Simulation summary

Experimentally, BaZr0.5Sn0.5O3 (alloy, Pm-3m) has a band gap of 4.2 eV (UV-vis diffuse reflectance at room temperature). When Ba2O6SnZr in P4/mmm is calculated with DFT-PBE, the theoretical E_gap is 2.99 eV.
When CaZnTe2Se8 in I-4 (at 4 GPa) is calculated with DFT-PBEsol, the atomic volume is 23.8 A^3/atom.